Computed values

Q: What does GGA-PBEsol give for tetragonal CoFeMn2 (P4/mmm) (-2% uniaxial strain along [001])?
A: The electronic density of states at the Fermi level N(E_F) is 0.888 states/eV per atom, the Fermi velocity averaged over the Fermi surface is 2.450 10⁵ m/s, the spin polarization ratio near the Fermi energy is 73.45 %, the highest spin moment of any atom is 2.296 μ_B, the E(ε) − E(0) is 2.576 meV/atom and the uniaxial normal stress (compression negative) is -3.755 GPa.

Task: estimate the LDA result for cubic PbHfO3 (Pm-3m).
Answer: calculated direct gap E_g,dir 2.217 eV
In the lab, PbHfO3 (perovskite, Pbam) shows a band gap of 3.4 eV (optical measurement).

Q: What does GGA-PBEsol give for hexagonal Mo2N7W5 (P-6m2) (-2% uniaxial strain along [0001])?
A: The calculated E_gap is 0.00 eV.

Q: What does GGA-PBEsol give for trigonal AgAl6CoCu2 (P3m1)?
A: The a-axis length is 4.138 Å, the c lattice constant is 10.02 Å, the ρ_calc is 5.095 g/cc, the average distance from each atom to its closest neighbor is 2.422 Å, the d_min(Cu–first shell) is 2.422 Å and the distance from Cu to its farthest first-shell neighbor is 2.863 Å.

Q: What does r²SCAN give for orthorhombic Al2TiV (Pmmm) (on the lattice of TiVSi2)?
A: The DOS within ~0.2 eV of E_F is 0.677 states/eV per atom and the Fermi velocity averaged over the Fermi surface is 3.996 10⁵ m/s.

Task: estimate the GGA-PBEsol result for anatase-type zirconia (+1.5% biaxial strain in the (001) plane).
Answer: E(ε) − E(0) 4.858 meV/atom and ⟨σ_∥⟩ (tension positive) 3.818 GPa

Q: What does PBE+D3 give for NaIn2 (I4/mmm)?
A: The atomic volume is 25.8 Å³ per atom.

Task: estimate the GGA-PBE result for orthorhombic HfSiO4 (hafnium silicate) (Cmmm).
Answer: E_f -2.92 eV/atom
Experimentally, HfSiO4 (I41/amd) has a formation enthalpy of -3.542 eV/atom (powder, 298 K, drop solution calorimetry).

Task: estimate the GGA-PBEsol result for orthorhombic ordered Cd0.75Zn0.25Se (Cmmm).
Answer: a-axis length 7.903 Å, unit-cell parameter b 11.11 Å, c lattice constant 3.950 Å, ρ_calc 6.878 g/cc and average distance from each atom to its closest neighbor 2.651 Å

Task: estimate the GGA-PBE result for Ba3TaTi2O9 (P4/mmm) (+1.5% uniaxial strain along [110]).
Answer: mean strain normal to the load axis -0.383 %

Q: What does GGA-PBEsol give for a two-dimensional structure of HfS2Se2Ta?
A: The E_f is -1.16 eV/atom.

Task: estimate the MACE-MPA-0 (machine-learned potential) result for FeCr2Se4 (C2/m).
Answer: atomic volume 19.2 Å³ per atom